Computed values

A substitutional Al impurity at the Zn site (site 2 of 4) in triclinic Hg2Zn4S3Se3 (#1) (1 in every 8 substituted) was studied in N12 (remark: doubtful: it includes the strain energy of another functional's geometry), where its ΔE_sub equals 0.72 eV.
Within MS1, orthorhombic ZrNb3Ti2Ge4 (#38) (remark: doubtful: it includes the strain energy of another functional's geometry) is found to have an E_form of -0.69 eV atom⁻¹.
Within SOGGA, the orthorhombic ordered Cd0.2Zn0.8S (100) surface (#44) (7.7-Å-thick slab) (remark: doubtful: it includes the strain energy of another functional's geometry) is found to have a γ_surf of 0.48 J m-2.
the trigonal Pt2Ga2Al (10-10) surface (#164) (11.0-Å-thick slab) was studied in HSE12, where its computed E_gap equals 0.00 eV.
A substitutional O impurity at the F site in trigonal RbScHgF6 (#149) (with 5.56% oxygen) was studied in r2SCAN+rVV10 (remark: doubtful), where its computed largest spacing between adjacent energy levels near the Fermi level equals 1.875 eV.
Within DFT-PBEsol, a substitutional S impurity at the C site in tetragonal Si5C (#115) (1 in every 8 substituted) is found to have a density of states within about 0.4 eV of the Fermi energy of 0.138 states/eV per atom.
beta-CaB2H8 (#84) was studied in DFT (LDA), where its computed largest spacing between adjacent energy levels near the Fermi level equals 4.727 eV and its computed HOMO-LUMO energy gap ΔE_HL equals 4.727 eV.
Within DFT-PBEsol, a substitutional B impurity at the Ge site (site 2 of 2) in monoclinic Ag4CdGe2S7 (#9) (1 in every 4 substituted) is found to have a ΔE_sub of 0.60 eV.
the cubic TiPdNiAl (110) surface (#216) (8.5-Å-thick slab) was studied in vdW-DF-cx, where its work function equals 3.99 eV.
Within DFT-HSE06, monoclinic Au5Ag2In3 (#15) is found to have a density of states within about 0.4 eV of the Fermi energy of 0.253 states/eV per atom.
The neutral Al vacancy (next to 1 Ag, 2 Al, 3 Cu and 6 Ti) in orthorhombic Ti4AgCu3Al4 (#38) (calculated in a cell of 36 atoms) was studied in r2SCAN+rVV10 (remark: doubtful), where its net spin magnetization integrated over the cell equals 16.19 Bohr magnetons.
Within DFT-r2SCAN, the tetragonal Ti3Ni5 (110) surface (#123) (6.5-Å-thick slab) is found to have a nearest-neighbor distance averaged over all atoms of 2.419 angstrom, a film thickness t from the outermost nuclear positions of 4.400 angstrom and a shortest interatomic distance of 2.342 angstrom.
the tetragonal HfTi4N4 (001) surface (#87) (4.2-Å-thick slab) was studied in DFT-r2SCAN (remark: doubtful), where its density of states within about 0.2 eV of the Fermi energy equals 0.456 states/eV per atom.
Within r2SCAN+D3(BJ), monoclinic Ba6O5F (#12) is found to have an average volume per atom of 21.0 Å³ per atom.
As measured, Cu3V2O8 (P-1) has a band gap of 2.18 eV (powder, diffuse reflectance). mcbirneyite (copper(II) orthovanadate) was studied in DFT (LDA) (remark: doubtful), where its computed largest spacing between adjacent energy levels near the Fermi level equals 0.538 eV.
Within RPA@r2SCAN, monoclinic CaAsP (#6) (remark: doubtful: the cells may differ in a second way, such as a distortion that only some of them made, so their differences needn't come from the stated change) is found to have a formation energy referenced to the P21/m phases of CaAs2 and CaP2 of 21.3 meV atom⁻¹.
Within r2SCAN+rVV10, a substitutional Mn impurity at the Os site in monoclinic OsHCl6 (#12) (1 in every 4 substituted) is found to have a computed largest spacing between adjacent energy levels near the Fermi level of 0.747 eV and a computed HOMO-LUMO energy gap ΔE_HL of 0.000 eV.
Within DFT (LDA), the neutral Te vacancy in trigonal La3Bi2Te (#164) (24-atom cell, chemical potentials of the pure elements) (remark: doubtful: it includes the strain energy of another functional's geometry) is found to have a formation energy of 4.53 eV.
the tetragonal Pt2PdNi6 (100) surface (#136) (15.3-Å-thick slab) was studied in optPBE-vdW, where its work function equals 5.02 eV.
the trigonal Sc3AgIn2 (10-10) surface (#164) (4.3-Å-thick slab) was studied in r2SCAN+rVV10, where its γ_surf equals 1.43 J m-2.
A neutral Mg antisite on the Ga site in hexagonal Mg2FeGa3 (#194) (36-atom cell, chemical potentials of the pure elements) was studied in DFT-r2SCAN, where its formation energy equals 0.61 eV.
As measured, Ta3B2 (P4/mbm) has a = 6.184 Å (U3Si2 type) and a density of 15 g/cm³ (X-ray). Within DFT-r2SCAN, tetragonal Ta3B2 (#127) is found to have a unit-cell parameter a of 6.183 angstrom, a unit-cell parameter c of 3.287 angstrom, a mass per unit volume of 14.92 g cm⁻³, a nearest-neighbor distance averaged over all atoms of 2.241 angstrom and a shortest interatomic distance of 1.896 angstrom.
Within r2SCAN+rVV10, a substitutional Se impurity at the P site (next to 1 Al and 3 In) in trigonal ordered In0.25Al0.75P0.5As0.5 (#156) (1 in every 18 substituted) (remark: doubtful) is found to have a net spin magnetization integrated over the cell of 0.317 Bohr magnetons and a maximum atom-resolved spin moment of 0.005 Bohr magnetons.
Within DFT-HSE06, the (010) surface of Ca3Sc2HfAs6 (C2/m) (17.7 Å film) is found to have a computed E_gap of 0.00 eV.
Within MACE-MPA-0 (machine-learned potential), a substitutional Sn impurity at the Al site in cubic Nb6PtAl (#200) (1 in every 4 substituted) is found to have a ΔE_sub of 0.37 eV.
Within DFT-r2SCAN, the monoclinic Au2Ag7Ga2 (110) surface (#12) (9.3-Å-thick slab) is found to have a computed E_gap of 0.00 eV.
Within rMS-RPBEl, a (010) film of TaWMo2 (thickness: approx. 9 Å, indexing: ordered cell, substitution: Nb for outermost Mo) is found to have a density of states within about 0.2 eV of the Fermi energy of 0.713 states/eV per atom.
the tetragonal NbCrN (101) surface (#129) (5.5-Å-thick slab) was studied in r2SCAN+rVV10, where its γ_surf equals 3.99 J m-2.
Within OFR2, the neutral As vacancy in trigonal Hf6PdAs2 (#157) (calculated in a cell of 27 atoms) is found to have a density of states within about 0.4 eV of the Fermi energy of 0.778 states/eV per atom.
The neutral Se vacancy (site 1 of 3) in monoclinic ordered Cd0.75Zn0.25Se0.75Te0.25 (#6) (calculated in a cell of 32 atoms) was studied in DFT-HSE06, where its computed largest spacing between adjacent energy levels near the Fermi level equals 2.054 eV and its computed HOMO-LUMO energy gap ΔE_HL equals 2.054 eV.
Within r2SCAN+rVV10, the double perovskite LiLa2ReO6 (010) surface (5.7-Å-thick slab) is found to have an ionization potential of 4.94 eV.
Within DD-RSH-CAM, trigonal Mg2MnI6 (#162) is found to have a maximum atom-resolved spin moment of 4.792 Bohr magnetons.